Al5Ge (space group No. 65)
functional: DFT-HSE06
N(E) within ~0.2 eV of EF: 0.316 states/eV per atom

ScBiS3 (space group No. 161), uniaxial [1-100] strain of +1.6%, laterally clamped
functional: mTASK
theoretical band-gap energy: 2.7 eV

Hf2N2Se (space group No. 12)
functional: r2SCAN+D3(BJ)+SOC
volume per atom: 15 A^3/atom

H (space group P63/mmc), at 1 GPa
functional: rVV10
remark: doubtful: two programs disagree under rVV10
volume per atom: 8 A^3/atom

Cs4Ag2TaNbSe8 (space group No. 22)
functional: rev-vdW-DF2
volume per atom: 36 A^3/atom

HfO2 (space group No. 137), under biaxial strain of -2.4% in the (001) plane
functional: PET-OMAD-S (machine-learned potential)
total energy per atom referenced to zero strain: 23.61 meV/atom
average in-plane stress (tensile positive): -15.18 GPa

BeTe (space group F-43m)
functional: DFT-r2SCAN
lattice parameter along the a axis: 5.657 angstrom
crystallographic density Dx: 5.012 g cm⁻³
nearest-neighbor distance averaged over all atoms: 2.450 angstrom
smallest first-neighbour distance of beryllium: 2.450 angstrom
first-shell Be bond distance (max.): 2.450 angstrom
measured: a = 5.627 Å (B3), density = 5.09 g/cm³ (zincblende, calculated (X-ray) density)

SrCa2As2 (space group No. 164), under biaxial strain of -2.4% in the (0001) plane
functional: DFT-PBEsol
lowest optical-branch frequency at the BZ center (negative for an imaginary mode): 96.50 cm^-1
average electronic part of the relative permittivity: 7.418
n∞ (orientational average): 2.724
birefringence n∥ − n⊥ relative to the optic axis: 0.085

L12 TiNi3 (space group Pm-3m)
functional: DFT-PBEsol
remark: without LO-TO splitting
highest Γ-point phonon frequency: 280 cm^-1

Ga2AlAsSe3 (space group Cm)
functional: DFT-HSE06
mean Se–neighbor distance (2 nearest neighbors): 2.412 angstrom

HfTi5C3 (space group No. 157)
functional: DFT-r2SCAN
N(E) within ~0.2 eV of EF: 0.674 states/eV per atom

Cs2KRbAu2P2 (space group No. 6)
functional: DFT-PBEsol
volume per atom: 31 A^3/atom

cubic spinel CdIn2O4
functional: MACE-MPA-0+D3(BJ) (machine-learned potential)
volume per atom: 14 A^3/atom
measured: volume = 13.75 Å³/atom (diffraction)

KMg2Cd2Bi3 (space group R-3m)
functional: DFT-r2SCAN
volume per atom: 33 A^3/atom

B1 BaTe, +3% (110) biaxial strain, out-of-plane dimension fixed
functional: GW (G0W0 from PBE)
theoretical band-gap energy: 2.6 eV

SnPb (space group No. 123)
functional: DFT (LDA)
remark: doubtful
enthalpy of mixing ΔH_mix with respect to pure Fm-3m lead and Fm-3m tin: 12.87 meV/atom

CdPbGe2P4 (space group No. 82)
functional: DFT-PBEsol
remark: doubtful: the cell and its end members may not have kept one structure
ΔH_mix relative to CdGeP2 (I-42d) and PbGeP2 (I-42d): 77.61 meV/atom

Ba4Tl3InAs4 (space group No. 8)
functional: DFT-r2SCAN
volume per atom: 34 A^3/atom

BaMgCu2P2 (space group No. 164)
functional: AM05
theoretical band-gap energy: 0.0 eV

InGaAl2P4 (space group No. 111), uniaxial [001] strain of +1.6%
functional: GFN1-xTB (tight binding)
total energy per atom referenced to zero strain: 1.085 meV/atom
uniaxial stress (+ tensile, − compressive): 0.981 GPa

AuSn (space group Cmcm)
functional: DFT-HSE06
theoretical band-gap energy: 0.0 eV
measured: AuSn (B8_1, P63/mmc): band gap = 0 eV (a metal, no gap)

InGa5Al2P8 (space group R3m), on the lattice of InGa5Al2As8
functional: DFT-r2SCAN
nearest-neighbor distance averaged over all atoms: 2.459 angstrom
⟨dNN⟩ (P site, 4-fold coordination): 2.481 angstrom

NbMo3 (space group No. 71), at 8 GPa
functional: PET-OMAD-S (machine-learned potential)
remark: without LO-TO splitting
highest Γ-point phonon frequency: 276 cm^-1

Y2LiSb4 (space group No. 115)
functional: DFT-PBEsol
ΔHf: -0.8 eV atom⁻¹

MgCd2Hg2Te5 (space group No. 160)
functional: DFT-r2SCAN
volume per atom: 35 A^3/atom

Y2Mn2IrRuGe4 (space group No. 21)
functional: DFT-r2SCAN
ΔHf: -0.7 eV atom⁻¹

ZrTiGe (space group No. 139)
functional: DFT-HSE06
volume per atom: 18 A^3/atom

SrPbFeTaO6 (space group No. 216)
functional: SCAN
remark: not the ground state
theoretical band-gap energy: 1.0 eV

MgCd2Zn2O5 (space group No. 44)
functional: DFT-r2SCAN
lowest optical-branch frequency at the BZ center (negative for an imaginary mode): 49.59 cm^-1
κl,avg (300 K): 13.52 W/(m·K)
orientation-averaged phonon thermal conductivity at 300 K for isotopically pure material: 14.27 W/(m·K)

LaTi2In3 (space group P4/mmm)
functional: DFT-PBEsol
theoretical band-gap energy: 0.0 eV

Li2PbTe3 (space group No. 44)
functional: DFT-r2SCAN
remark: without LO-TO splitting
highest Γ-point phonon frequency: 334 cm^-1

MgCd2S3 (space group No. 156), under biaxial strain of +3.6% in the (0001) plane
functional: PET-OMAD-S (machine-learned potential)
volume per atom: 25 A^3/atom